According to GFN1-xTB (tight binding), NbWSSe3 (P3m1, #156) (remark: doubtful: it relaxed to a cell whose proportions differ from the given one's by over 8%) has a D(E) averaged from about 0.2 eV below to about 0.2 eV above E_F of 0.804 states/eV per atom.

At the PBEsol level, CuAl2Se4 (I-42m, #121) shows a D(E) averaged from about 0.2 eV below to about 0.2 eV above E_F of 0.516 states/eV per atom, a modulus of rigidity (Hill average) of 19.41 GPa, a Hill-averaged Young's modulus of 50.49 GPa, a stiffness matrix element C11 of 59.00 GPa, a stiffness matrix element C12 of 42.26 GPa and a stiffness matrix element C13 of 28.74 GPa.

At the revTPSS level, TiMoRu3Ir3 (P4mm, #99) (on the lattice of TiMoRu3Ni3) shows a D(E) averaged from about 0.2 eV below to about 0.2 eV above E_F of 0.694 states/eV per atom.

According to LDA, CdHfZn4 (P6/mmm, #191) has a D(E) averaged from about 0.2 eV below to about 0.2 eV above E_F of 0.288 states/eV per atom.

At the r²SCAN+SOC level, Hf4ZnGeC2 (P-6m2, #187) (remark: doubtful: the average over energy may be far from the value at the Fermi level itself, and can even change the other way) shows a D(E) averaged from about 0.2 eV below to about 0.2 eV above E_F of 0.376 states/eV per atom.

At the HSE06 level, NiAs-type IrSn (P63/mmc) (+1.5% biaxial strain in the (11-20) plane, other dimensions held) shows a D(E) averaged from about 0.2 eV below to about 0.2 eV above E_F of 0.294 states/eV per atom, a ⟨v_F⟩ of 10.35 10⁵ m/s, an E_strained − E_unstrained of 10.45 meV/atom and a mean in-plane stress σ_∥ (positive = tensile) of 5.634 GPa.

According to AM05, MnNiP4 (P2/m, #10) has a D(E) averaged from about 0.2 eV below to about 0.2 eV above E_F of 0.179 states/eV per atom.

At the r²SCAN level, NiAg (R-3m, #166) shows a D(E) averaged from about 0.2 eV below to about 0.2 eV above E_F of 0.744 states/eV per atom, a ⟨v_F⟩ of 4.068 10⁵ m/s, a spin polarisation of the electronic states near the Fermi level of -60.68 % and a largest atomic spin magnetic moment of 0.728 μB.

At the LDA level, Ti2Mo2C3 (C2/m, #12) (+2.25% biaxial strain in the (001) plane, other dimensions held) shows a D(E) averaged from about 0.2 eV below to about 0.2 eV above E_F of 0.426 states/eV per atom.

According to r²SCAN-L, BaIrRhB2 (I-4m2, #119) has a D(E) averaged from about 0.2 eV below to about 0.2 eV above E_F of 0.230 states/eV per atom.

At the LDA level, L12 Mn3Ge (Pm-3m, #221) (-1.2% uniaxial strain along [001]) shows a D(E) averaged from about 0.2 eV below to about 0.2 eV above E_F of 1.534 states/eV per atom, a ⟨v_F⟩ of 1.347 10⁵ m/s, a spin polarisation of the electronic states near the Fermi level of -24.44 % and a largest atomic spin magnetic moment of 2.241 μB. When unstrained Mn3Ge (Pm-3m) is measured, the ordered moment is 0.87 μB (powder, for Mn, saturation magnetisation per Mn).

At the vdW-DF3-opt1 level, MgCu3B (Pm-3m, #221) shows a D(E) averaged from about 0.2 eV below to about 0.2 eV above E_F of 0.318 states/eV per atom.